Q: What does HSE06 give for Li₂H₄TeO₆ [C2/c]?
A: The theoretical least direct gap is 5.14 eV, the theoretical band gap with spin-orbit coupling is 5.09 eV and the theoretical least direct gap with spin-orbit coupling is 5.15 eV.

Task: estimate the HSE06 result for C₆H₁₄S₂Te [P-1].
Answer: theoretical least direct gap 3.78 eV, theoretical band gap with spin-orbit coupling 3.64 eV and theoretical least direct gap with spin-orbit coupling 3.75 eV

Task: estimate the HSE06 result for RbK₂Pb₂F₇ [C2/m].
Answer: theoretical least direct gap 5.70 eV, theoretical band gap with spin-orbit coupling 4.71 eV and theoretical least direct gap with spin-orbit coupling 4.83 eV

Task: estimate the HSE06 result for CdZnCo₂F₈ [Cmmm].
Answer: theoretical least direct gap 4.18 eV

Q: What does HSE06 give for C₉H₁₈N₂O₄ [P2₁]?
A: The theoretical least direct gap is 6.38 eV and the theoretical band gap with spin-orbit coupling is 6.18 eV.

Q: What does HSE06 give for Rb₂Pb₃O₆ [C2/m]?
A: The theoretical least direct gap is 2.26 eV, the theoretical band gap with spin-orbit coupling is 1.98 eV and the theoretical least direct gap with spin-orbit coupling is 2.27 eV.

Task: estimate the HSE06 result for K₂HgF₆ [P-3m1].
Answer: theoretical least direct gap 2.47 eV and theoretical band gap with spin-orbit coupling 2.34 eV

Task: estimate the HSE06 result for Rb₅InBr₆ [C2/m].
Answer: theoretical least direct gap 4.39 eV and theoretical band gap with spin-orbit coupling 4.35 eV

Task: estimate the HSE06 result for KLiBeH₄ [P2₁/m].
Answer: theoretical least direct gap 6.21 eV and theoretical band gap with spin-orbit coupling 6.19 eV

Q: What does HSE06 give for Ra₂HfSnO₆ [Fm-3m]?
A: The theoretical least direct gap is 5.36 eV, the theoretical band gap with spin-orbit coupling is 5.32 eV and the theoretical least direct gap with spin-orbit coupling is 5.32 eV.

Task: estimate the HSE06 result for GeSiCl [P-3m1].
Answer: theoretical least direct gap 1.85 eV and theoretical band gap with spin-orbit coupling 1.73 eV

Task: estimate the HSE06 result for Rb₂SmErS₄ [P2/m] (remark: 4f levels left out).
Answer: theoretical least direct gap 3.15 eV

Task: estimate the HSE06 result for C₂₀H₂₄As₂Cl₂O₄S₄ [P-1].
Answer: theoretical least direct gap 3.26 eV and theoretical band gap with spin-orbit coupling 3.26 eV

Task: estimate the r2SCAN result for BaCuTiS₃ [Cmcm].
Answer: theoretical least direct gap 0.41 eV

Q: What does r²SCAN+U+rVV10 give for Li₂MnGeBr₆ [R3]?
A: The theoretical least direct gap is 3.35 eV.

Task: estimate the r²SCAN+rVV10 result for K2PmSmSe4 [P2/m] (remark: 4f levels left out).
Answer: theoretical least direct gap 2.16 eV

Q: What does r²SCAN+rVV10 give for C₁₄H₁₇NO₃S [P2₁]?
A: The theoretical least direct gap is 4.44 eV.

Q: What does HSE06 give for YAs₃O₉ [Cc]?
A: The theoretical least direct gap is 5.56 eV and the theoretical band gap with spin-orbit coupling is 5.46 eV.

Task: estimate the r²SCAN+rVV10 result for RbGd₂CuTe₄ [Cmcm].
Answer: theoretical least direct gap 1.02 eV and theoretical band gap with spin-orbit coupling 0.63 eV

Task: estimate the HSE06 result for KNaNpCl₆ [P-31c].
Answer: theoretical least direct gap 3.70 eV

Task: estimate the HSE06 result for Pr₄Si₃S₁₂ [R3c] (remark: 4f levels left out).
Answer: theoretical least direct gap 2.99 eV

Q: What does HSE06 give for Ge₃As₂P [C2/m]?
A: The theoretical least direct gap is 1.16 eV and the theoretical band gap with spin-orbit coupling is 1.15 eV.

Q: What does r2SCAN give for Ag3AsS4 [P-43n]?
A: The theoretical least direct gap is 0.70 eV.

Task: estimate the HSE06 result for Li₃AcP₂ [P-3m1].
Answer: theoretical least direct gap 1.56 eV, theoretical band gap with spin-orbit coupling 1.24 eV and theoretical least direct gap with spin-orbit coupling 1.46 eV

Q: What does HSE06 give for In₄SnS₇ [Pc]?
A: The theoretical least direct gap is 2.71 eV, the theoretical band gap with spin-orbit coupling is 2.59 eV and the theoretical least direct gap with spin-orbit coupling is 2.71 eV.

Q: What does HSE06 give for BaSn₂GeBr₈ [P2/m]?
A: The theoretical least direct gap is 2.83 eV, the theoretical band gap with spin-orbit coupling is 2.30 eV and the theoretical least direct gap with spin-orbit coupling is 2.77 eV.

Task: estimate the HSE06 result for BaCaFeF₇ [P2/c].
Answer: theoretical least direct gap 5.27 eV

Q: What does HSE06 give for RbYS₂ [R-3m]?
A: The theoretical least direct gap is 4.00 eV and the theoretical band gap with spin-orbit coupling is 3.23 eV.
In the lab, RbYS2 (R-3m) shows a band gap of 4.04 eV (doped, band edge in photoluminescence excitation).

Task: estimate the r²SCAN+rVV10 result for C₇H₇AsO₄ [P2₁/c].
Answer: theoretical least direct gap 3.49 eV

Q: What does HSE06 give for CsTcO₄ [Pnma]?
A: The theoretical least direct gap is 5.13 eV and the theoretical band gap with spin-orbit coupling is 5.09 eV.

Q: What does HSE06 give for RhPSe [Pca21]?
A: The theoretical least direct gap is 2.20 eV and the theoretical band gap with spin-orbit coupling is 1.68 eV.

Q: What does HSE06 give for Ba₂LuAuO₆ [Fm-3m]?
A: The theoretical least direct gap is 3.13 eV, the theoretical band gap with spin-orbit coupling is 3.10 eV and the theoretical least direct gap with spin-orbit coupling is 3.10 eV.